PBE+D3(BJ) predicts that W3ReS4Se4 (No. 156) (at p = 4 GPa) has an electronic DOS in a window of about ±0.4 eV centered on the Fermi energy of 0.227 states/eV per atom.
r²SCAN predicts that CaZrSi2 (calcium zirconium silicide) (No. 38) has an electronic DOS g(E_F) of 0.424 states/eV per atom and a mean Fermi velocity ⟨v_F⟩ of 4.514 10⁵ m/s.
PET-OMAD-S (machine-learned potential) predicts that wurtzite BP (P63mc) has an energy difference ΔE with respect to the zincblende phase of 14.22 meV atom⁻¹.
GGA-PBE predicts that molybdenum phosphide (MoP) (No. 194) (starting from the wurtzite structure) has a ΔE_f of -0.1 eV/atom.
DFT-LDA predicts that Pb4SnSeTe4 (R3m) has a computed smallest valence-to-conduction band gap at the same k-point of 0.299 eV.
vdW-DF-cx gives CoPtNi2Si4 (cobalt platinum nickel silicide) (No. 6) a computed bandgap energy of 0.0 eV.
revPBE predicts that wurtzite indium arsenide ((0001) in-plane biaxial strain of -4.5%, no out-of-plane cell relaxation) has a lowest ω_opt(Γ) (< 0 if imaginary) of 33.90 cm^-1.
GGA-PBEsol gives Ga3AlAs4 (gallium aluminum arsenide) (No. 8) (+0.5% (001) biaxial strain) a longest Ga bond length in the first coordination shell of 2.460 Å and an out-of-plane strain normal to (001) of -0.373 %.
GGA-PBEsol gives FeB (Pnma) (-2.4% uniaxial strain along [010]) an atomic volume of 8 Å^3/atom. Measurements on unstrained FeB (Pnma) find a volume of 8.23 Å³/atom (300 K, diffraction).
PET-MAD-S 1.6 (machine-learned potential) predicts that Ge3Si (R-3m) (+1.5% biaxial strain in the (0001) plane) has an atomic volume of 23 Å^3/atom.
WC predicts that Nb2Co2CuAg intermetallic (No. 51) (applied [100]–[010] shear of +4.5%) has a computed bandgap energy of 0.0 eV.
GGA-PBE gives RhCo (R-3m) (-3% biaxial strain in the (11-20) plane) an electronic DOS in a window of about ±0.2 eV centered on the Fermi energy of 1.176 states/eV per atom, a mean Fermi velocity ⟨v_F⟩ of 3.697 10⁵ m/s, a spin polarisation near the Fermi level of -14.59 % and a largest on-site spin moment of 1.680 μ_B.
GGA-PBE predicts that bismuth arsenate (BiAsO4) (No. 115) has an electronic DOS in a window of about ±0.2 eV centered on the Fermi energy of 0.523 states/eV per atom.
GGA-PBE gives HfTiB2 (hafnium titanium boride) (No. 11) ((001) in-plane biaxial strain of +1%, no out-of-plane cell relaxation) an average nearest-neighbor distance of 2.153 Å, a shortest B nearest-neighbour distance of 1.863 Å and a longest B bond length in the first coordination shell of 1.869 Å.
r²SCAN gives C15 TaCo2 (Fd-3m) a net magnetic moment μ of 1.0 Bohr magnetons per atom.
r²SCAN+D3(BJ) gives Nb4S5Se3 (No. 156) ((0001) in-plane biaxial strain of +3%, no out-of-plane cell relaxation) an average nearest-neighbor distance of 2.539 Å, a shortest Nb nearest-neighbour distance of 2.488 Å and a longest Nb bond length in the first coordination shell of 2.625 Å.
LAK predicts that rock-salt copper(I) chloride has a computed bandgap energy of 0.9 eV. As measured, CuCl (sphalerite, F-43m) has a band gap of 3.4 eV (4.2 K, direct).
GGA-PBEsol predicts that TaNbC2 (tantalum niobium carbide) (No. 187) (applied [11-20]–[1-100] shear of +3%) has a computed bandgap energy of 0.0 eV.
r²SCAN gives GaAl3O6 (gallium aluminum oxide) (No. 146) an isotropic shear modulus μ (Hill approximation) of 146.1 GPa, a Young's modulus E in the Hill approximation of 366.9 GPa, an elastic stiffness c11 of 476.0 GPa, an elastic stiffness c12 of 170.6 GPa and an elastic stiffness c13 of 124.7 GPa.
LDA (VWN) gives TaNbMo2 intermetallic (No. 10) an electronic DOS in a window of about ±0.2 eV centered on the Fermi energy of 0.636 states/eV per atom and a mean Fermi velocity ⟨v_F⟩ of 6.274 10⁵ m/s.
PET-OMat-S+D3(BJ) (machine-learned potential) gives tantalum pentoxide (Ta2O5) (No. 59) (remark: doubtful) an atomic volume of 14 Å^3/atom. When Ta2O5 (Pmmm) is measured, the volume is 12.73 Å³/atom (diffraction).
GGA-PBE gives NaAlTe2 (sodium aluminum telluride) (No. 140) (-1.5% (001) biaxial strain) an elastic strain energy of 2.097 meV atom⁻¹ and a mean biaxial stress (tension positive) of -0.768 GPa.
PET-MAD-S 1.6 (machine-learned potential) gives tetragonal cesium lead iodide (-4.5% (001) biaxial strain) an atomic volume of 46 Å^3/atom. As measured, unstrained CsPbI3 (Pnma) has a volume of 44.51 Å³/atom (295 K, diffraction).
BLYP gives sodium molybdate (Na2MoO4) (No. 227) (+1% (001) biaxial strain) an elastic strain energy of 0.872 meV atom⁻¹ and a mean biaxial stress (tension positive) of 0.929 GPa.
HSE06@PBE predicts that lithium zinc antimonide (LiZnSb) (No. 186) (under uniaxial strain of +2.4% in the [010] direction, other dimensions fixed) has a computed smallest valence-to-conduction band gap at the same k-point of 0.845 eV.
PET-MAD-S 1.6 (machine-learned potential) gives rock-salt vanadium carbide an atomic volume of 9 Å^3/atom. Measurements on it find a volume of 9.14 Å³/atom (diffraction).
r²SCAN predicts that TiRh intermetallic (No. 123) (+2.4% (001) biaxial strain) has an electronic DOS in a window of about ±0.2 eV centered on the Fermi energy of 1.216 states/eV per atom, a mean Fermi velocity ⟨v_F⟩ of 3.619 10⁵ m/s and a mean biaxial stress (tension positive) of 2.670 GPa.
PBE0@PBE predicts that In2GaAlN4 (indium gallium aluminum nitride) (No. 6) has a computed bandgap energy of 2.5 eV.
DFT-LDA predicts that Ca3Pb intermetallic (No. 221) (+1.6% uniaxial strain parallel to [001]) (remark: doubtful) has an electronic DOS in a window of about ±0.2 eV centered on the Fermi energy of 0.307 states/eV per atom.
GGA-PBE gives niobium nitride (NbN) (No. 109) an isotropic shear modulus μ (Hill approximation) of 232.9 GPa, a Young's modulus E in the Hill approximation of 560.2 GPa, an elastic stiffness c11 of 687.1 GPa, an elastic stiffness c12 of 143.3 GPa and an elastic stiffness c13 of 139.4 GPa. Experiment gives NbN (hexagonal epsilon, P63/mmc) a shear modulus of 201 GPa (ceramic, 300 K, ultrasonic measurements). Experiment gives NbN (hexagonal) a Young's modulus of 480 GPa.
MACE-MPA-0 (machine-learned potential) predicts that PtMnSb (platinum manganese antimonide) (No. 119) (remark: not the ground state; doubtful) has an isotropic shear modulus μ (Hill approximation) of 35.67 GPa, a Young's modulus E in the Hill approximation of 96.77 GPa, an ω_max(Γ) of the simulation cell of 190.2 cm^-1, a Poisson's ratio (Hill) of 0.356, a longitudinal acoustic velocity (polycrystalline average) of 3.977 km/s and a v_t (polycrystal) of 1.879 km/s.
r²SCAN gives Ru3Sb (ruthenium antimonide) (No. 221) a bulk modulus B_0 of 253 GPa.